Q: What does r2SCAN meta-GGA give for KZnP in P63/mmc?
A: The lattice thermal conductivity in its best direction at 300 K by the Boltzmann equation in r2SCAN is 8.27 W/(m K), the free path beyond which half of the heat is carried at 300 K by the Boltzmann equation in r2SCAN is 20.6 nm and the mean lattice thermal conductivity with one isotope of each element at 300 K by the Boltzmann equation in r2SCAN is 6.69 W/(m K).

Q: What does r2SCAN meta-GGA give for a (113) slab of Pt4Si in P4/nmm?
A: The work function is 5.49 eV.

Task: estimate the r2SCAN+rVV10 result for KGaSi in P63/mmc.
Answer: volume 26.6 Å³/atom

Q: What does r2SCAN meta-GGA give for CeTl in Pmmm?
A: The density is 9.88 g/cm³, the energy above competing phases is -35 meV/atom, the cohesive energy is 3.46 eV/atom and the states at Fermi level is 1.39 per eV per atom.

Task: estimate the r2SCAN+rVV10 result for KMgAs in P63/mmc.
Answer: shear modulus 21 GPa and Young's modulus 51 GPa

Task: estimate the r2SCAN meta-GGA result for NaZnP in P63/mmc.
Answer: density 3.32 g/cm³, energy above competing phases -104 meV/atom and cohesive energy 2.53 eV/atom

Q: What does r2SCAN meta-GGA give for Na2Zn(CO3)2 in R-3m?
A: The formation energy is -1.71 eV/atom.

Q: What does linear response in r2SCAN give for MoH2 (molybdenum dihydride) in Fm-3m?
A: The electron-phonon coupling λ is 0.98.

Q: What does r2SCAN meta-GGA give for ErNiH3 in Pm-3m (remark: 4f moments left out)?
A: The magnetic moment is 0.00 μB/atom.

Task: estimate the r2SCAN meta-GGA result for Re3Ni in P63/mmc.
Answer: calculated band gap 0.00 eV

Q: What does HSE06, on the structure from r2SCAN give for cubic tripotassium hexafluoroaluminate?
A: The electronic permittivity in HSE06 is 1.87.

Q: What does r2SCAN meta-GGA give for Li2O (dilithium oxide) in Fm-3m?
A: The calculated least direct gap is 6.21 eV.

Q: What does r2SCAN meta-GGA give for Sc2O3 in R-3c?
A: The volume is 11.7 Å³/atom.
In the lab, Sc2O3 (Ia-3) shows a volume of 11.92 Å³/atom (diffraction).

Task: estimate the PBEsol, Reuss's bound at 300 K result for CeAlSi2 in P-3m1.
Answer: Reuss bulk modulus at 300 K by PBEsol 84 GPa

Task: estimate the r2SCAN meta-GGA result for PtHg in R-3m.
Answer: volume 18.1 Å³/atom
In experiments on PtHg (P4/mmm), the volume is 16.88 Å³/atom (diffraction).

Q: What does r2SCAN+rVV10 give for a (331) slab of half-Heusler ZrRhSb (remark: may be polar)?
A: The surface energy is 2.12 J/m2.